hexagonal ordered Mo0.5W0.5Se2 in P-6m2, #187; DFT (LDA); computed smallest valence-to-conduction band gap at the same k-point 1.319 eV [measured: Mo0.5W0.5Se2 (alloy, P63/mmc): smallest direct gap = 1.56 eV (optical absorption at room temperature)]
monoclinic SnGe2O6 in C2, #5, -1.2% biaxial strain in the (001) plane; DFT-r2SCAN; computed smallest valence-to-conduction band gap at the same k-point 3.342 eV
cubic LiLu4AlS8 in F-43m, #216; DFT-HSE06; computed smallest valence-to-conduction band gap at the same k-point 2.160 eV
rhombohedral BiGaO3 in R3c, #161; DFT-PBEsol; computed smallest valence-to-conduction band gap at the same k-point 3.262 eV
chalcopyrite CuGaTe2 in I-42d; PW91 (remark: doubtful: the gap is so narrow that the bands may be crossed or inverted); computed smallest valence-to-conduction band gap at the same k-point 0.132 eV [measured: band gap = 1.23 eV (chalcopyrite)]
orthorhombic InAl2PAs2 in Imm2, #44, -2.4% biaxial strain in the (010) plane; HSE06@PBE; computed smallest valence-to-conduction band gap at the same k-point 2.097 eV
monoclinic ordered GeS0.5Se0.25Te0.25 in Pm, #6, +1% biaxial strain in the (001) plane; rev-vdW-DF2; computed smallest valence-to-conduction band gap at the same k-point 0.344 eV
orthorhombic ordered Ga0.75Al0.25P in Amm2, #38, at 1.5 GPa; HSE06@PBE; computed smallest valence-to-conduction band gap at the same k-point 2.257 eV
rhombohedral Ti2RuFeO6 in R3, #146; DFT-PBEsol; computed smallest valence-to-conduction band gap at the same k-point 0.607 eV
Sr3Hf2SnO9 in P4/mmm; DFT-PBEsol; computed smallest valence-to-conduction band gap at the same k-point 3.019 eV
tetragonal Pb3ZrTi2O9 in P4mm, #99; DFT-HSE06; computed smallest valence-to-conduction band gap at the same k-point 3.341 eV
Sc3InN4 in Cmmm, +2% uniaxial strain along [001]; HSEsol; computed smallest valence-to-conduction band gap at the same k-point 1.744 eV
tetragonal ordered In0.5Al0.5P in P-4m2, #115, +1% biaxial strain in the (001) plane; PBEsol+D3; computed smallest valence-to-conduction band gap at the same k-point 1.474 eV [measured: In0.5Al0.5P (alloy, F-43m): smallest direct gap = 2.69 eV (film, 5 K)]
clinoenstatite-type MgGeO3; HSE06@PBE; computed smallest valence-to-conduction band gap at the same k-point 4.312 eV [measured: MgGeO3 (Pbca): optical gap = 5.68 eV (polycrystal, 295 K, diffuse reflectance)]
cubic ordered Ga0.25Al0.75N in P-43m, #215; PBEsol+D3; computed smallest valence-to-conduction band gap at the same k-point 3.317 eV [measured: Ga0.25Al0.75N (alloy, wurtzite, P63mc): band gap = 5.25 eV (film, 300 K, deep-UV photoluminescence)]
rhombohedral ordered Mg0.5Cd0.5Si0.5Ge0.5O3 in R3, #146, +0.75% biaxial strain in the (0001) plane; HSE06@PBE; computed smallest valence-to-conduction band gap at the same k-point 4.391 eV
tetragonal PbTiO3 in P4mm, #99; GW (G₀W₀@LDA); computed smallest valence-to-conduction band gap at the same k-point 3.777 eV
trigonal ScGe2SbTe5 in P3m1, #156, +3% biaxial strain in the (0001) plane; DFT-HSE06 (remark: doubtful: the step to a band edge, which was taken from another method's bands, may not hold here); computed smallest valence-to-conduction band gap at the same k-point 0.589 eV
CdZnSSe in P3m1; HSE06@PBE; computed smallest valence-to-conduction band gap at the same k-point 1.997 eV [measured: Cd0.5Zn0.5S0.5Se0.5 (wurtzite, P63mc): band gap = 2.43 eV (film, 300 K, optical transmission)]
monoclinic ordered Hf0.25Zr0.25Ti0.5O2 in Cm, #8, +3.38% shear strain between [010] and [100]; DFT-PBE; computed smallest valence-to-conduction band gap at the same k-point 2.961 eV
Pb2HfSnO6 in Pmm2; DFT-HSE06; computed smallest valence-to-conduction band gap at the same k-point 3.517 eV
rhombohedral SrTiO3 in R3m, #160; HSE03; computed smallest valence-to-conduction band gap at the same k-point 3.462 eV [measured: SrTiO3 (cubic perovskite, Pm-3m): smallest direct gap = 3.75 eV (Γ-Γ)]
CdSe, 2D sheet; HSE03 (remark: doubtful); computed smallest valence-to-conduction band gap at the same k-point 2.371 eV
trigonal Ga3PAs2 in P3m1, #156; HSE06@PBE; computed smallest valence-to-conduction band gap at the same k-point 1.293 eV